Simulation summary

formula  symmetry  system  functional  result  measured
fergusonite YNbO4  C2/c  La substituting for Y, 1 in 8  RS-DDH  computed maximum gap around the Fermi energy 5.797 eV; computed energy separation between the highest filled and lowest empty states 5.797 eV  undoped YNbO4 (monoclinic fergusonite, C2/c): band gap 4.55 eV (powder, UV-vis diffuse reflectance)
BaSn2F5I  Pmma  S substituting for F (site 3 of 3), 1 in 20  DFT-HSE06  computed maximum gap around the Fermi energy 2.696 eV; computed energy separation between the highest filled and lowest empty states 0.418 eV; largest local spin magnetic moment μ_spin 0.150 Bohr magnetons  -
HfTiSi2O8  Pm  N substituting for O (site 8 of 8), 1 in 32  B3LYP  computed maximum gap around the Fermi energy 3.131 eV; computed energy separation between the highest filled and lowest empty states 3.131 eV; net spin magnetic moment per cell 1 Bohr magnetons; largest local spin magnetic moment μ_spin 0.681 Bohr magnetons  -
GeS2  P42/nmc  point defect Se_{S}, 1 in 16  HSE06+D3(BJ)  computed maximum gap around the Fermi energy 1.989 eV; computed energy separation between the highest filled and lowest empty states 1.989 eV  undoped GeS2 (phase not stated): band gap 3.4 eV